First-principles data

When ordered ZnS₀.₅Se₀.₅ (space group #156) is calculated with HSE03, the theoretical minimum direct band gap is 2.308 eV.
We ran PBEsol on fluorite-type CoSi₂ (space group #225) (under biaxial strain of +2% in the (001) plane) and found that its atomic volume is 12.7 Å³ per atom. As measured, unstrained CoSi2 (Fm-3m) has a volume of 12.87 Å³/atom (diffraction).
We ran PBEsol on Fe₃Co₃Zn₂C₂ (space group #99) and found that its ΔHf is -0.05 eV per atom.
When TiTaAl₆ (space group #12) (+2% (001) biaxial strain, out-of-plane dimension fixed) is calculated with PET-OMat-S (machine-learned potential), the strain energy Es is 10.72 meV atom⁻¹ and the average in-plane stress (σxx + σyy)/2 (tensile > 0) is 5.229 GPa.
When SrSnO₃ (space group #221) (lattice fixed to that of SrTiO₃) is calculated with r2SCAN, the νH is 0.289, the longitudinal wave velocity of the polycrystalline aggregate is 8.041 km s⁻¹, the polycrystalline transverse sound velocity is 4.377 km s⁻¹ and the Debye temperature from elastic constants is 635.2 K.
When ordered Sn₀.₂Si₀.₈C (space group #160) is calculated with SevenNet-l3i5 (machine-learned potential), the ΔHf is 0.04 eV per atom.
When InAlP2 (space group P-4m2) (-1% uniaxial strain along [001]) is calculated with GW (G₀W₀@PBEsol), the theoretical band gap Eg is 2.21 eV. In the lab, Al0.5In0.5P (alloy, F-43m) shows a smallest direct gap of 2.69 eV (film, 5 K).
When a nanosheet of ordered In₀.₇₅Ga₀.₂₅S (-1% in-plane biaxial strain) is calculated with HSE03, the theoretical band gap Eg is 2.81 eV.
When CdCl2-type NiCl2 (space group R-3m) (-2% biaxial strain in the (0001) plane) is calculated with rev-vdW-DF2, the lowest optical-branch frequency at the BZ center (negative for an imaginary mode) is 170.8 cm⁻¹.
When ZnP₄ (space group #92) (+2.4% strain along [100], no Poisson relaxation) is calculated with PBEsol, the ⟨dNN⟩ is 2.255 angstrom, the d_min(Zn–first shell) is 2.515 angstrom and the longest Zn bond length in the first coordination shell is 2.804 angstrom.
When BaFCl (space group #129) (lattice fixed to that of SrFCl) is calculated with SevenNet-l3i5 (machine-learned potential) (remark: without LO-TO splitting), the ω_max(Γ) is 336 cm⁻¹.
We ran PET-MAD-S 1.6 (machine-learned potential) on CdZnTe2 (space group Pmc21) and found that its atomic volume is 31.7 Å³ per atom.
We ran PET-OMat-S (machine-learned potential) on VGeSi (space group #107) and found that its lowest optical-branch frequency at the BZ center (negative for an imaginary mode) is 201.2 cm⁻¹.
When Sc₂PdO₃S (space group #187) is calculated with PET-OMat-S (machine-learned potential) (remark: doubtful: it relaxed to a cell whose proportions differ from the given one's by over 8%), the lowest optical-branch frequency at the BZ center (negative for an imaginary mode) is -60.80 cm⁻¹.
When Zr2NP (space group R-3m) is calculated with PET-OMat-S (machine-learned potential), the shear modulus (VRH average) is 103.7 GPa, the Young's modulus E in the Hill approximation is 260.2 GPa, the elastic modulus C11 is 296.8 GPa, the elastic modulus C12 is 109.6 GPa, the elastic modulus C13 is 117.5 GPa and the elastic modulus C33 is 308.6 GPa.
When HfTaNb₄N₆ (space group #6) is calculated with PET-OMAD-S (machine-learned potential) (remark: without LO-TO splitting), the ω_max(Γ) is 650 cm⁻¹.
When Sc₂In₂AlGaN₆ (space group #6) (under biaxial strain of +1% in the (010) plane) is calculated with PW91, the theoretical minimum direct band gap is 1.577 eV.
We ran r2SCAN on Cu₃Sn (space group #194) (remark: doubtful: the k-mesh, or the interpolation on it, may be too coarse; without LO-TO splitting) and found that its ω_max(Γ) is 224 cm⁻¹.
When ReSTe (space group R3m) is calculated with LDA, the compression modulus is 64 GPa.
We ran PET-OMat-S (machine-learned potential) on PtCu (space group Amm2) and found that its atomic volume is 14.7 Å³ per atom.
We ran PET-OMAD-S (machine-learned potential) on La₂AuAgAl₆ (space group #99) and found that its ΔHf is -0.50 eV per atom.
We ran HSE06@PBE on Mg₂SnGeO₆ (space group #146) and found that its theoretical band gap Eg is 3.82 eV.
When Al₈P₇N (space group #160) is calculated with LDA, the ΔHf is -0.64 eV per atom.
We ran PBE on Li₂VO₃ (space group #9) and found that its average distance from the V site to its 6 nearest neighbors is 1.949 angstrom.
When InGa₂AlO₆ (space group #146) is calculated with PBEsol, the theoretical band gap Eg is 2.22 eV.
When La₂Co₂O₃Se₂ (space group #139) (spin-restricted) is calculated with r2SCAN (remark: doubtful: it includes the strain energy of another functional's geometry), the energy relative to the ferromagnetically initialized state is 629.3 meV per Co atom.
When PbZrO₂Se (space group #123) (at p = 2.5 GPa) is calculated with PBEsol, the atomic volume is 18.2 Å³ per atom.
We ran PBEsol on GaBPSb (space group #156) and found that its hole effective mass mh* harmonically averaged over directions is 0.241 m_0.
When HfVN2 (space group Pmmm) (-2.25% biaxial strain in the (001) plane, other dimensions held) is calculated with PBE, the ⟨dNN⟩ is 2.154 angstrom, the d_min(N–first shell) is 2.154 angstrom and the longest N bond length in the first coordination shell is 2.189 angstrom.
We ran PET-MAD-S 1.6 (machine-learned potential) on Ti₃Mo₃Ga₄ (space group #38) and found that its atomic volume is 15.5 Å³ per atom.
When rock-salt CdS (space group Fm-3m) (started as Pmmn) is calculated with MACE-MPA-0 (machine-learned potential) (remark: doubtful: it includes the strain energy of another functional's geometry), the ΔHf is -0.50 eV per atom. When CdS (α (hexagonal), P63mc) is measured, the formation enthalpy is -162 kJ/mol, or -0.84 eV/atom (298 K).
We ran PBEsol on 2H delafossite CuAlO₂ (under biaxial strain of +2% in the (0001) plane) and found that its cell parameter a is 2.906 angstrom, its c is 11.21 angstrom, its density is 4.962 g/cm³, its ⟨dNN⟩ is 1.871 angstrom, its d_min(Cu–first shell) is 1.852 angstrom and its longest Cu bond length in the first coordination shell is 1.852 angstrom. When unstrained CuAlO2 (P63/mmc) is measured, a = 2.858, c = 11.293 Å (diffraction). When unstrained CuAlO2 (delafossite, R-3m) is measured, the density is 5.06 g/cm³.